Simulation summary

PBEsol run on scandium oxide (Sc₂O₃) (space group R3̄c), -1% uniaxial strain along [0001] finished: static permittivity = 20; vs lab value: unstrained Sc2O3 (bixbyite, Ia-3): static permittivity = 14
PET-OMat-S (machine-learned potential) run on LiLu4AlS8 (space group F-43m) finished: volume = 23 Å³/atom
PET-MAD-S 1.6 (machine-learned potential) run on AlB2-type LuB2 (space group P6/mmm), -1% biaxial strain in the (0001) plane finished: volume = 11 Å³/atom; vs lab value: unstrained LuB2 (P6/mmm): volume = 11.26 Å³/atom (diffraction)
r2SCAN run on CaH4ZnO4, sheet finished: electron affinity = 1.1 eV